First-principles data

compound  space group  case  method  remark  result  expt.
Mn2HgC  No. 166  FM configuration  PBEsol+SOC  -  electronic DOS in a window of about ±0.4 eV centered on the Fermi energy 0.536 states/eV per atom; highest spin moment of any atom 2.228 Bohr magnetons; largest orbital moment magnitude on any atom 0.010 Bohr magnetons  -
ordered Ta0.5Nb0.5N  No. 164  using the TaMoN2 cell parameters  r2SCAN  -  electronic DOS in a window of about ±0.4 eV centered on the Fermi energy 0.259 states/eV per atom  -
VAu4  No. 87  up-up-down magnetic order  PBEsol  -  electronic DOS in a window of about ±0.4 eV centered on the Fermi energy 0.755 states/eV per atom; spin polarisation near the Fermi level 25.91 %; highest spin moment of any atom 1.985 Bohr magnetons; energy relative to the ferromagnetically initialized solution -42.80 meV per V atom  VAu4 (I4/m): ordered moment = 1 μB (for V, pulsed-field magnetization)
Sc2CrAuC  Cmmm  spins parallel  WC  -  electronic DOS in a window of about ±0.4 eV centered on the Fermi energy 0.675 states/eV per atom; spin polarisation near the Fermi level -10.49 %; highest spin moment of any atom 1.520 Bohr magnetons  -
TaVO4  No. 31  -  PBEsol  -  electronic DOS in a window of about ±0.4 eV centered on the Fermi energy 0.409 states/eV per atom; spin polarisation near the Fermi level 67.10 %; highest spin moment of any atom 1.720 Bohr magnetons  -
G-phase MnAl12  -  uniaxial strain ∥ [111]: +1.5%  LAK  -  electronic DOS in a window of about ±0.4 eV centered on the Fermi energy 0.262 states/eV per atom  -
LaAlBi2  P6/mmm  -  PBEsol  doubtful  electronic DOS in a window of about ±0.4 eV centered on the Fermi energy 0.288 states/eV per atom  -
Y6AgIn5  No. 65  uniaxial strain ∥ [001]: +1.6%  r2SCAN  -  electronic DOS in a window of about ±0.4 eV centered on the Fermi energy 0.577 states/eV per atom  -